First-principles data

formula & symmetry & system & functional & remark & electron band mass [m0] & experimental value \\
\hline
GaN & - & (0001)-plane biaxial strain: +3% & PBE & - & 0.13 & unstrained GaN (P63mc): electron mass 0.22 m_e (300 K, experimental literature value) \\
fluorite TiO2 & Fm-3m & - & PBEsol & - & 0.67 & TiO2 (anatase, I41/amd): electron mass 1 m_e (single crystal) \\
ordered Sn₀.₁₂₅Ge₀.₁₂₅Si₀.₇₅O₂ & C2, monoclinic & (010)-plane biaxial strain: -2% & PBE+D3(BJ) & - & 0.73 & - \\
NaBiO3 & R-3 & on the lattice of NaNbO3 & LDA & - & 0.36 & - \\
ordered Ge₀.₂₅Si₀.₇₅ & R3m, rhombohedral & -1.2% uniaxial strain parallel to [0001] & PBEsol & - & 0.28 & - \\
Hf3Ti2O10 & I4/mmm & - & r²SCAN & - & 2.13 & - \\
Hf₂SeSCl₄ & P4/mmm, tetragonal & - & PBE & - & 0.58 & - \\
LuScSi2O7 & C2 & - & PBEsol & - & 2.03 & - \\
ordered Sn₀.₁₂₅Ge₀.₈₇₅S₀.₂₅Se₀.₇₅ & Pm, monoclinic & (001)-plane biaxial strain: +0.8% & PBEsol & - & 0.23 & - \\
SnSiO4 & P2 & +1.5% uniaxial strain along [100] & r²SCAN & - & 0.48 & - \\
lithium niobite (LiNbO₂) & - & pressure: 3 GPa & LDA & - & 1.59 & - \\
Sc₂GaAl₃N₆ & Cm, monoclinic & - & PBE & - & 0.32 & - \\
Zr₂TiGeO₈ & Cm, monoclinic & (010) plane strained biaxially by -3.6%, remaining dimensions unchanged & r²SCAN & doubtful & 4.39 & - \\
ordered YSc₀.₅In₀.₅N₂ & R3m, rhombohedral & (0001)-plane biaxial strain: -4.5% & PBE & - & 0.34 & - \\
Sr₂ScNbO₆ & I4/m, tetragonal & -1.5% uniaxial strain parallel to [100] & WC & doubtful: the result may have an error that comes from the set-up or the analysis & 0.79 & - \\
Sn₇ZnO₈ & Cm, monoclinic & +2% uniaxial deformation along [100], cell otherwise fixed & LDA & doubtful: the k-points may have missed a band edge, or a crossing of bands & 0.48 & - \\